Calculated properties

Within PET-MAD-S 1.6 (machine-learned potential), Cu2CdSnS2Se2 (Fmm2) is found to have a VRH shear modulus G of 21.96 GPa, a Young's modulus (Voigt–Reuss–Hill average) of 58.98 GPa, a polycrystalline Poisson's ratio ν (Hill average) of 0.343, a longitudinal wave velocity of the polycrystalline aggregate of 4.176 km s⁻¹, a transverse wave speed cT in a polycrystalline solid of 2.041 km s⁻¹ and a Debye temperature from elastic constants of 240.5 K.
Within HSE06, W2GaP (P4mm) (on the lattice of W2SiP) (remark: without LO-TO splitting) is found to have a highest phonon wavenumber at q = 0 (without LO–TO splitting) of 341 cm⁻¹.
SrHfO3 (Cmcm) (on the lattice of SrPtO3) was studied in r²SCAN+D3(BJ)-ATM, where its static relative permittivity equals 20.1. Experiment gives unstrained SrHfO3 (orthorhombic perovskite, Pnma) a static permittivity of 26.2 (300 K, parallel-plate capacitance).
Within HSE06+D3(BJ), Hf3Se2 (I4/mmm) (+0.5% uniaxial strain along [110]) is found to have a computed band gap of 0.00 eV.
Ag2CoBr4 (I-42m) was studied in BEEF-vdW, where its average volume per atom equals 33.2 Å³/atom.
Within PBEsol, InGa2P2As (Imm2) is found to have a mh* (harmonic average over directions) of 0.134 m_0, a VRH shear modulus G of 41.45 GPa, a Young's modulus (Voigt–Reuss–Hill average) of 104.5 GPa, a polycrystalline Poisson's ratio ν (Hill average) of 0.261 and an estimated Vickers hardness (empirical correlation) of 6.259 GPa.
Within PBEsol, GaN (R3m) (on the lattice of AlN) (remark: without LO-TO splitting) is found to have a highest phonon wavenumber at q = 0 (without LO–TO splitting) of 774 cm⁻¹. Experimentally, unstrained GaN (F-43m) has a highest zone-centre phonon of 552 cm⁻¹.
Within r2SCAN, ZnCd2HgSe4 (Cm) is found to have an enthalpy of formation of -0.64 eV atom⁻¹.
Ga3AlSb4 (Amm2) was studied in r2SCAN, where its average volume per atom equals 29.0 Å³/atom.
SnAg4In3 (P-6m2) was studied in PET-OMat-S (machine-learned potential), where its average volume per atom equals 22.3 Å³/atom.
Ca4I5Cl3 (Cm) was studied in PET-MAD-S 1.6+D3(BJ) (machine-learned potential), where its K0 equals 14 GPa.
SrScInSnO6 (R3) was studied in r²SCAN+D3(BJ)-ATM, where its enthalpy of formation equals -2.64 eV atom⁻¹.